Task: estimate the DFT (PBEsol) result for ScLiSe₂ in P3m1.
Answer: lowest q = 0 optical phonon frequency ν_opt (minus sign if imaginary) 109.2 cm-1, average high-frequency dielectric constant 7.254 and orientationally averaged refractive index in the long-wavelength limit 2.693

Task: estimate the DFT (PBEsol) result for MoTiY₂CSi₂ in P1.
Answer: atomic volume 17.4 Å³ per atom

Task: estimate the rev-vdW-DF2 result for CdLiCl₃ in Cmc2₁.
Answer: hole eff. mass (directional harmonic avg.) 1.315 m0

Task: estimate the rev-vdW-DF2 result for VTiZr₂S₈ in P3̄m1 (at 2 GPa).
Answer: net magnetization 0.08 μB per atom

Q: What does r2SCAN meta-GGA give for Cr3C2 in Pnma (at 3 GPa)?
A: The density of states N(E) averaged over approximately EF ± 0.4 eV is 0.646 states/eV per atom.

Task: estimate the DFT-LDA result for Pb₂Mn in I4/mcm (remark: not the ground state).
Answer: net magnetization 0.88 μB per atom

Task: estimate the r²SCAN-L result for Ti₂CaSrN₄ in P4mm.
Answer: atomic volume 14.0 Å³ per atom

Q: What does B1WC give for CsCl-type BaO in Pm-3m?
A: The calculated energy band gap is 3.06 eV.
In the lab, BaO (Fm-3m) shows a band gap of 4.2 eV (single crystal).

Task: estimate the r²SCAN+D3(BJ) result for Ti₄GeSe₁₀ in P3̄m1 (on the lattice of Ti4SnSe10).
Answer: avg. NN distance rNN 2.563 angstrom and ⟨dNN⟩ (Ge site, 6-fold coordination) 2.559 angstrom

Task: estimate the r2SCAN meta-GGA result for HfBa₂O₄ in I4/mmm.
Answer: GH 62.21 GPa, E_VRH 159.1 GPa, single-crystal elastic constant C11 242.1 GPa, single-crystal elastic constant C12 59.90 GPa and single-crystal elastic constant C13 68.96 GPa

Task: estimate the HSE06 hybrid DFT result for PbBaNCl in Pmm2 (at 3 GPa).
Answer: atomic volume 25.4 Å³ per atom

Task: estimate the DFT (PBEsol) result for MnCr3Te4 in P-42m.
Answer: formation energy per atom 0.20 eV atom⁻¹

Q: What does PBEsol+DMFT give for MgMnSi in P4/nmm (-1.2% uniaxial strain along [001])?
A: The largest long-lived d-shell local moment in the paramagnetic state is 1.719 μB and the instantaneous d-shell moment (maximum over sites) is 2.465 μB.

Task: estimate the DFT (PBEsol) result for Ni₂MgTe₃ in P6₃22 (+0.8% biaxial strain in the (0001) plane).
Answer: atomic volume 20.3 Å³ per atom

Task: estimate the HSE06 hybrid DFT result for MgCd4Se2Te3 in R3m.
Answer: calculated energy band gap 1.20 eV

Q: What does DFT-LDA give for Al₃CoY₃Si₂ in P6̄2m (remark: doubtful: it includes the strain energy of another functional's geometry)?
A: The formation energy per atom is -0.76 eV atom⁻¹.

Q: What does r2SCAN meta-GGA give for TaWMo4CuIr in Pmm2 (+3% biaxial strain in the (010) plane, other dimensions held)?
A: The average in-plane stress (σxx + σyy)/2 (tensile > 0) is 16.14 GPa.

Task: estimate the HISS result for CoMnV₆ in Cmmm (at 10 GPa).
Answer: density of states N(E) averaged over approximately EF ± 0.4 eV 0.610 states/eV per atom

Q: What does EAM (force field) give for CoTa in Pm3̄m (-3% biaxial strain in the (001) plane) (remark: not the ground state)?
A: The strain energy is -5.443 meV atom⁻¹ and the average in-plane stress (σxx + σyy)/2 (tensile > 0) is 1.687 GPa.

Q: What does DFT (PBEsol) give for Cu₂La₃O₇ in I4/mmm?
A: The formation energy per atom is -2.41 eV atom⁻¹.

Task: estimate the DFT-LDA result for SiSn in Cm (-1.5% biaxial strain in the (001) plane, other dimensions held).
Answer: strain energy 5.782 meV atom⁻¹ and average in-plane stress (σxx + σyy)/2 (tensile > 0) -2.291 GPa

Q: What does BEEF-vdW give for Al₆PSb₅ in Pmmm (at 6 GPa)?
A: The atomic volume is 19.6 Å³ per atom.

Task: estimate the DFT (PBEsol) result for CaSrF₄ in P4/mmm (-3% biaxial strain in the (001) plane).
Answer: calculated smallest direct gap 7.092 eV

Q: What does DFT-LDA give for CuAu-type IrNb (-1.6% biaxial strain in the (100) plane)?
A: The density of states N(E) averaged over approximately EF ± 0.2 eV is 0.796 states/eV per atom and the ⟨vF⟩ is 6.258 10⁵ m/s.

Q: What does PBEsol+D3 give for B2 lanthanum phosphide?
A: The density of states N(E) averaged over approximately EF ± 0.2 eV is 0.461 states/eV per atom.

Task: estimate the DFT (PBEsol) result for Zn₂HgCdTe₄ in Pmm2 (Pm order with 62% unlike pairs).
Answer: atomic volume 31.0 Å³ per atom

Task: estimate the HSE06 hybrid DFT result for SrCrO2 in P4/mmm (on the lattice of SrCuO2) (remark: doubtful).
Answer: calculated energy band gap 0.36 eV

Task: estimate the HSE03 result for Mo₂SSe₂Te in P3m1 (+2% biaxial strain in the (0001) plane).
Answer: calculated energy band gap 0.37 eV

Q: What does DFT (PBEsol) give for corundum-type Ta₂Mg₄O₉ (+1% biaxial strain in the (11-20) plane)?
A: The atomic volume is 10.9 Å³ per atom.
In experiments on unstrained Ta2Mg4O9 (P-3c1), the volume is 10.82 Å³/atom (diffraction).

Q: What does DFT (PBEsol) give for HfSeTe in I2₁2₁2₁?
A: The formation energy per atom is -0.64 eV atom⁻¹.

Task: estimate the r2SCAN meta-GGA result for Ni₃IrSiGe in P6̄m2.
Answer: reflectance at 589 nm 50.85 %, index of refraction at 589 nm 2.666, imaginary part of the refractive index at 589 nm 2.873, index of refraction at 193 nm 2.195 and imaginary part of the refractive index at 193 nm 2.100

Task: estimate the HISS result for La₂AsSe in Fmmm.
Answer: density of states N(E) averaged over approximately EF ± 0.4 eV 0.324 states/eV per atom